When MoNbSe4 (Cmmm, #65) is calculated with SevenNet-l3i5 (machine-learned potential), the formation energy is -0.40 eV per atom.
We ran r²SCAN on MnIrB2P2 (P1, #1) (remark: doubtful) and found that its density of states within about 0.2 eV of the Fermi level is 0.154 states/eV per atom.
We ran PBE on WTiC (Pna2_1, #33) (+1.5% biaxial strain parallel to (001), zero out-of-plane strain) and found that its density of states within about 0.4 eV of the Fermi level is 0.466 states/eV per atom, its energy relative to the unstrained cell is 10.20 meV/atom and its mean in-plane stress, positive in tension is 8.470 GPa.
We ran PET-MAD-S 1.6 (machine-learned potential) on Mo6GaAs (Pm-3, #200) (-2% (001) biaxial strain) and found that its volume is 14.7 Å³ per atom.
When Mg3CdGe2Si2N8 (P1, #1) (in the unit cell of Mg3ZnGe2Si2N8) is calculated with PBE, the hole mass (harmonic mean over directions) is 1.183 m_e.
When YBa2Cu3O7 (Pmmm, #47) (-1.5% (010) biaxial strain) is calculated with PBEsol, the volume is 12.7 Å³ per atom. As measured, unstrained YBa2Cu3O7 (Pmmm) has a volume of 13.28 Å³/atom (diffraction).
When KLaHf2O6 (I-42m, #121) is calculated with PBE (remark: doubtful: it includes the strain energy of another functional's geometry), the formation energy is -3.31 eV per atom.
We ran PBEsol on B2 rhodium aluminide (Pm-3m, #221) and found that its bulk modulus is 209 GPa.
We ran PBE on a sheet of Hf3Se5Te (-2.4% biaxial strain in its plane) and found that its mean distance to the nearest neighbour is 2.681 Å, its height between the outermost atoms is 3.548 Å, its shortest distance from Hf to its first shell of neighbours is 2.647 Å and its longest distance from Hf to its first shell of neighbours is 2.900 Å.
We ran PBEsol on HfZrTiGeO8 (I-4) (+1.5% uniaxial strain along [001]) and found that its energy relative to the unstrained cell is 1.830 meV/atom and its uniaxial stress, positive in tension is 3.948 GPa.
We ran PET-OMat-S (machine-learned potential) on AgIr3Ni2 (P3m1, #156) and found that its formation energy is 0.18 eV per atom.
We ran PBEsol on GeHfO4 (Cmmm, #65) and found that its mean electronic relative permittivity is 4.724.
We ran PBE+D3(BJ) on AlB5N3P3 (Cm, #8) (-2.4% biaxial strain parallel to (001), zero out-of-plane strain) and found that its mean distance to the nearest neighbour is 1.598 Å, its shortest distance from B to its first shell of neighbours is 1.393 Å and its longest distance from B to its first shell of neighbours is 1.866 Å.
When ordered Sn0.75Si0.25C (P-43m, #215) (ordered P-42m structure) is calculated with PBE, the lattice constant a is 4.902 Å, the density is 6.095 g/cm³ and the mean distance to the nearest neighbour is 2.034 Å.
We ran PBEsol on Sn3HfO8 (Pmmm) and found that its volume is 12.3 Å³ per atom.
When Hf3NiSi4 (Pm, #6) is calculated with PBEsol, the volume is 15.8 Å³ per atom.
We ran Stillinger-Weber (force field) on Cd3SSe2 (R3, #146) (+3% biaxial strain parallel to (0001), zero out-of-plane strain) and found that its energy relative to the unstrained cell is 19.87 meV/atom and its mean in-plane stress, positive in tension is 3.751 GPa.
When SnSi6C7 (R3m, #160) (+2% biaxial strain parallel to (11-20), zero out-of-plane strain) is calculated with PBE, the computed band gap is 0.63 eV.
When ordered AlAs0.5Sb0.5 (Pmn2_1, #31) (-4.5% [010] uniaxial strain, lateral dimensions fixed) is calculated with MACE-MPA-0 (machine-learned potential), the energy relative to the unstrained cell is 19.70 meV/atom and the uniaxial stress, positive in tension is -5.529 GPa.
We ran PBEsol on SrCdSnH2 (P3m1, #156) and found that its shear modulus (Hill average) is 28.24 GPa, its Young's modulus (Hill average) is 68.92 GPa, its elastic constant C11 is 98.68 GPa, its elastic constant C12 is 36.66 GPa, its elastic constant C13 is 20.86 GPa and its elastic constant C33 is 46.81 GPa.
When rutile (titanium dioxide) (+2.25% biaxial strain parallel to (001), zero out-of-plane strain) is calculated with PBE, the energy relative to the unstrained cell is 12.43 meV/atom and the mean in-plane stress, positive in tension is 8.208 GPa.
When silica (Fddd, #70) (+3.6% [001] uniaxial strain, lateral dimensions fixed) is calculated with non-SCC DFTB (tight binding), the energy relative to the unstrained cell is 10.29 meV/atom and the uniaxial stress, positive in tension is 6.947 GPa.
When ScAlN2 (P4/mmm) is calculated with PBE (remark: without LO-TO splitting), the highest zone-center phonon frequency is 619 cm⁻¹.
When zinc-blende cadmium sulphide (F-43m, #216) (uniaxially strained by -3% along [001]) is calculated with GW (G0W0@PBE), the computed smallest direct gap is 1.856 eV. When unstrained CdS (cubic, F-43m) is measured, the band gap is 2.41 eV.
We ran LDA on ZrWSi2 (Pmmm, #47) (pressure: 3 GPa) and found that its volume is 15.2 Å³ per atom.
When HfMoCN (Pm, #6) (+1.5% (001) biaxial strain) is calculated with LAK, the density of states within about 0.4 eV of the Fermi level is 0.323 states/eV per atom.
When Nb2TeC (Imm2, #44) is calculated with r²SCAN (remark: doubtful: it includes the strain energy of another functional's geometry), the formation energy is -0.07 eV per atom.
We ran LDA on ordered PbS0.5Se0.5 (R-3m, #166) and found that its formation energy is -0.56 eV per atom.
We ran PBE on Pb3HfTi2O9 (P-3m1, #164) (-2% (10-10) biaxial strain) and found that its lattice constant c is 6.928 Å, its density is 8.919 g/cm³, its mean distance to the nearest neighbour is 2.107 Å, its shortest distance from Hf to its first shell of neighbours is 2.069 Å, its longest distance from Hf to its first shell of neighbours is 2.078 Å and its strain normal to the (10-10) plane is 1.324 %.
When rock-salt TiN (Fm-3m) is calculated with CHGNet 0.3.0 (machine-learned potential), the volume is 9.6 Å³ per atom. Experimentally, it has a volume of 9.51 Å³/atom (diffraction).
When a two-dimensional (2D) nanosheet of WVS2Se2 is calculated with PET-OMat-S (machine-learned potential), the formation energy is -0.75 eV per atom.
We ran PBEsol on YTaO4 (P-4m2) (remark: without LO-TO splitting) and found that its highest zone-center phonon frequency is 664 cm⁻¹. When YTaO4 (M fergusonite (monoclinic)) is measured, the highest zone-centre phonon is 825 cm⁻¹ (Raman-active modes only, Raman spectroscopy).